DFT results

formula & space group & case & method & remark & result & measured \\
\hline
Sc$_2$GaN$_3$ & I4/mmm, no. 139 & - & DFT (PBEsol) & - & B$_0$ 210 GPa & - \\
Hf$_4$CdAlC$_2$ & P$\bar{6}$m2, no. 187 & - & DFT (r2SCAN) & doubtful: it includes the strain energy of another functional's geometry & heat of formation -0.7 eV atom⁻¹ & - \\
Ru$_5$NiGe$_3$Si$_3$ & Imm2, no. 44 & uniaxial [010] strain of +1.6% & PET-OMAD-S (machine-learned potential) & - & volume 13 Å3/atom & - \\
LaLuAl$_2$O$_6$ & I$\bar{4}$2m, no. 121 & (001) in-plane biaxial strain of +2% & mBJ & doubtful & hole eff. mass (directional harmonic avg.) 3.008 m0 & - \\
Ba$_3$NP & Pm$\bar{3}$m, no. 221 & - & DFT (PBEsol) & - & a-axis lattice constant 5.363 Å; crystal density 4.919 g/cm3; mean distance to the closest neighbouring atom 2.904 Å & - \\
Gd$_2$O$_2$Se & P$\bar{3}$m1, no. 164 & - & DFT (PBEsol) & - & maximum local spin moment 6.781 μB & - \\
TaVSe$_5$ & I4mm, no. 107 & P = 3 GPa & DFT (PBE) & - & relative volume change -7.805 % & - \\
Na$_4$CdTl$_3$ & P$\bar{4}$m2, no. 115 & (100) in-plane biaxial strain of -2% & PET-OMAD-S (machine-learned potential) & - & volume 24 Å3/atom & - \\
PbBi$_2$ZrO$_6$ & R32, no. 155 & - & DFT (PBE) & - & hole eff. mass (directional harmonic avg.) 0.629 m0 & - \\
ZrNbNi2 & Pm & - & DFT (PBEsol) & - & heat of formation -0.3 eV atom⁻¹ & - \\
CSiO$_4$ & P$\bar{3}$m1, no. 164 & - & HSE06@PBE & - & calculated band-gap energy 3.7 eV & - \\
Föppl-structure LiO & - & (0001) in-plane biaxial strain of -1.5% & DFT (r2SCAN) & - & electron effective mass 0.89 m0 & - \\
Sn$_2$SiC$_2$ & R3m, no. 160 & - & PET-MAD-S 1.6 (machine-learned potential) & - & softest optical mode frequency at q = 0 (negative if unstable) -154.8 cm-1 & - \\
Ge$_2$C & P3m1, no. 156 & P = 2 GPa & DFT (PBEsol) & - & a-axis lattice constant 3.207 Å; lattice constant c 19.69 Å; crystal density 5.954 g/cm3; minimum distance from Ge to its nearest neighbors 1.967 Å; relative volume change -2.042 % & - \\
FePtPdNi & Pmmm, no. 47 & (010) in-plane biaxial strain of -1.2% & DFT (PBE) & - & a-axis lattice constant 3.632 Å; unit-cell parameter b 3.901 Å; lattice constant c 3.822 Å; crystal density 12.76 g/cm3; mean distance to the closest neighbouring atom 2.636 Å; minimum distance from Pd to its nearest neighbors 2.636 Å & - \\
HfPtS4 & P2/m & +1.6% uniaxial strain along [001] & HSE06@PBE & - & calculated min. direct gap 1.819 eV & - \\
Ga5AlN6 & Cm & at 7.5 GPa & DFT-LDA & - & calculated band-gap energy 2.3 eV & - \\
HfSi$_2$N$_4$ & Pm, no. 6 & P = 10 GPa & DFT (PBEsol) & - & hole eff. mass (directional harmonic avg.) 1.452 m0 & - \\
rock-salt ZrN & Fm$\bar{3}$m, no. 225 & - & PET-OMAD-S (machine-learned potential) & - & volume 12 Å3/atom & volume = 11.99 Å³/atom (diffraction) \\
HfZr2TiO8 & I-4 & +3% biaxial strain in the (001) plane & DFT (PBEsol) & - & energy relative to the unstrained structure 29.29 meV/atom; mean biaxial stress (tension positive) 13.98 GPa & - \\
RhCo$_4$Ni & P3m1, no. 156 & - & DFT (PBE) & - & density of electronic states g(E) within roughly 0.2 eV on either side of the Fermi level 1.194 states/eV per atom; degree of spin polarisation around E$_F$ -50.87 %; maximum local spin moment 1.726 μB & - \\
YScGa$_2$N$_4$ & Cm, no. 8 & in the unit cell of YScAl$_2$N$_4$ & DFT (r2SCAN) & - & electron effective mass 0.43 m0 & - \\
Ca$_3$FeN$_3$ & P6$_3$/m, no. 176 & - & SCAN & - & maximum local spin moment 2.058 μB & - \\
Ta$_3$VO$_{10}$ & Pm, no. 6 & (001) in-plane biaxial strain of +1% & GLLB-SC & doubtful & electron effective mass 3.28 m0 & - \\
InB5P6 & Amm2 & - & SevenNet-0 (machine-learned potential) & doubtful: it includes the strain energy of another functional's geometry & heat of formation 0.3 eV atom⁻¹ & - \\
hexagonal CdSe & - & uniaxial [0001] strain of -1.5% & PBE+D3 & - & calculated min. direct gap 0.644 eV & unstrained CdSe (P63mc): band gap = 1.74 eV (300 K) \\
TiPd$_2$Cd & P4/mmm, no. 123 & - & DFT (PBEsol) & - & volume 16 Å3/atom & - \\
CdZnTi2O6 (cadmium zinc titanium oxide) & R3 & - & DFT (PBEsol) & - & heat of formation -2.4 eV atom⁻¹ & - \\
ordered ZnSe$_{0.2}$Te$_{0.8}$ & R3m, no. 160 & - & AM05 & - & hole eff. mass (directional harmonic avg.) 0.196 m0 & - \\
SnGeSi & Imm2, no. 44 & - & DFT (PBEsol) & - & volume 25 Å3/atom & - \\
CsAgCl$_2$ & P$\bar{3}$m1, no. 164 & - & PET-OMat-S (machine-learned potential) & - & heat of formation -1.3 eV atom⁻¹ & - \\
Ba$_3$ZnP$_2$S & P4/mmm, no. 123 & P = 0.5 GPa & PBE+D3(BJ) & - & volume 32 Å3/atom & - \\